Simulation summary

At the r2SCAN level, a neutral S vacancy in BaS2 (space group C2/c) (24-atom cell) shows a computed widest gap in the density of states around E_F of 1.907 eV and a computed highest occupied to lowest unoccupied eigenvalue gap of 1.907 eV. Measurements on BaS2 (C2/c) find a band gap of 2.72 eV (nanostructure, diffuse reflectance). At the PBEsol level, the (010) face of orthorhombic HfMoSi (space group Pnma, No. 62) (d_slab = 5.2 Å) shows a surface energy γ of 2.89 J m-2.